Simulation summary

formula, symmetry, theory, remark, average volume per atom [A^3/atom], expt.
FeCoNi3, I4mm, DFT-r2SCAN, -, 10.8, -
hexagonal SnSiO4, "P6_3, #173", rigid-ion Morse (force field), doubtful, 22.5, -
EuZn2Ga2, P4/nmm, PET-OMat-S (machine-learned potential), -, 20.0, -
half-Heusler MnRhSb, -, DFT-PBEsol, -, 18.1, volume 19.34 Å³/atom (diffraction)
monoclinic Pb3SnS4, "P2_1/m, #11", r²SCAN+rVV10, -, 25.8, -
triclinic Ag2B2SSe3, "P1, #1", DFT-PBEsol, -, 17.7, -
Nb4PdPt3Ge4, Pm, HSEsol, -, 15.5, -
Y2Ge2O7, P43212, DFT-r2SCAN, -, 13.1, volume 13.02 Å³/atom (diffraction)
tetragonal Hg4AgPd4, "I4/mmm, #139", MACE-MPA-0 (machine-learned potential), -, 18.4, -
orthorhombic Pd6AgAlGa, "Fmm2, #42", DFT-r2SCAN, -, 14.9, -
Cd3ZnS2Te2, P3m1, Stillinger-Weber (force field), -, 27.8, -
tetragonal FeB, "I4_1/amd, #141", MACE-MPA-0 (machine-learned potential), -, 7.8, "FeB (Pnma): volume 8.23 Å³/atom (300 K, diffraction)"
rhombohedral Ge2HfTiO6, "R3m, #160", MACE-MPA-0 (machine-learned potential), -, 13.7, -
hcp Sn, -, DFT-PBEsol, -, 26.3, "Sn (I41/amd): volume 27.06 Å³/atom (298 K, diffraction)"
HfZr5AlAs2, Amm2, PET-OMat-S (machine-learned potential), -, 20.3, -
tetragonal PtNi2CuAl2, "P4mm, #99", DFT-r2SCAN, -, 12.3, -
Pd3AuZn4, P4/mmm, DFT-PBEsol, -, 14.1, -
SrCaZrPbO6, R3, SevenNet-l3i5 (machine-learned potential), -, 14.6, -
Cu2HgSiS4, I-42m, DFT-PBEsol, -, 18.8, -
monoclinic Li2ZrO3, "C2/c, #15", rigid-ion Morse (force field), -, 10.1, -
tetragonal Ir2CuO6, "P4_2/mnm, #136", SevenNet-l3i5 (machine-learned potential), -, 10.8, -
orthorhombic Mn3Ga2Al, "Cmmm, #65", SevenNet-l3i5 (machine-learned potential), -, 13.4, -
monoclinic Zn7S3Te3Se, "Cm, #8", MACE-MPA-0 (machine-learned potential), -, 24.6, -
orthorhombic UMoB4, "Cmmm, #65", DFT (LDA), doubtful, 10.0, -
Be8S7O, Imm2, DFT-HSE06, -, 13.8, -
monoclinic Cu2ZnSiS3Te, "Cm, #8", DFT-HSE06, -, 20.0, -
rhombohedral Al5P2As2Sb, "R3m, #160", SevenNet-l3i5 (machine-learned potential), -, 23.5, -
orthorhombic Ti2TaVO8, "Imm2, #44", DFT-r2SCAN, -, 10.7, -
monoclinic Na4AlGa3P4H4, "Cm, #8", PET-MAD-S 1.6+D3(BJ) (machine-learned potential), -, 16.8, -
Ni3GaB, R-3m, DFT-PBEsol, -, 10.7, -
Zr2Ni4InGa, P-3m1, DFT-r2SCAN, -, 15.2, -
rhombohedral Cu7Al6, "R-3m, #166", DFT-PBEsol, -, 13.2, -